DFT results

Ho6Co2Sn in Immm / DFT-PBE / mean atomic volume: 24.7 Å3/atom
TaNbCN in R3m, +1% biaxial strain in the (10-10) plane / DFT-PBE / mean atomic volume: 11.3 Å3/atom
BaSeO₄ in F4̄3m / revPBE+D3(BJ) / mean atomic volume: 19.2 Å3/atom [experimental value: BaSeO4 (Pnma): volume = 15.65 Å³/atom (diffraction)]
Ag / SevenNet-0 (machine-learned potential) / polycrystalline shear modulus in the Voigt-Reuss-Hill approximation: 15.75 GPa / Hill-averaged Young's modulus: 44.67 GPa / C11: 104.2 GPa / C12: 84.40 GPa / C44: 21.49 GPa [experimental value: shear modulus = 30.3 GPa (293 K, isotropic aggregate), Young's modulus = 82.7 GPa (fcc), C11 = 124 GPa (A1, single crystal, 298 K, adiabatic), C12 = 92 GPa (fcc), C44 = 46 GPa (cubic, single crystal, 298 K)]
Pb₃AsPO₈ in R3m, at 2 GPa / PBE0@PBE / theoretical lowest direct bandgap: 5.314 eV
Ag-Co compound AgCo in P6̄m2 / PET-OMat-S (machine-learned potential) / ΔH_f: 0.44 eV per atom
TaSnSe₄ (tantalum tin selenide), 2D sheet, +1.5% uniaxial strain along a shortest lattice vector / DFT-PBEsol / work function φ: 5.30 eV
zinc-blende ZnSe in F-43m, +1.2% uniaxial strain along [110] / DFT-PBE / theoretical lowest direct bandgap: 1.124 eV [experimental value: unstrained ZnSe (zincblende, F-43m): band gap = 2.82 eV (0 K)]
PtIr₃GeSi₃ in Pm / DFT-PBE / density: 12.79 g cm⁻³ / mean distance to the closest neighbouring atom: 2.421 Å / a: 5.548 Å / b lattice parameter: 3.486 Å / lattice constant c: 6.236 Å / lattice angle β of the conventional cell: 90.28 °
ScMn₂O₅ (scandium manganese oxide) in Cmcm / DFT-r2SCAN / total magnetic moment per atom: 0.88 μB/atom
Li2NiHfS4 in P2/m / rSCAN (remark: doubtful: the gap is so narrow that the bands may be inverted) / hole effective mass (harmonic mean over directions): 1.417 m₀
La₂AuCoSb₄ (lanthanum gold cobalt antimonide) in P4̄m2, +0.75% biaxial strain in the (001) plane / DFT (LDA) / average DOS within approximately ±0.2 eV of the Fermi level: 0.745 states/eV per atom / spin polarisation of the electronic states near the Fermi level: -41.50 % / largest local magnetic moment (spin contribution): 1.231 Bohr magnetons / E(ε) − E(0): 0.898 meV per atom / ⟨σ_∥⟩ (tension positive): 0.727 GPa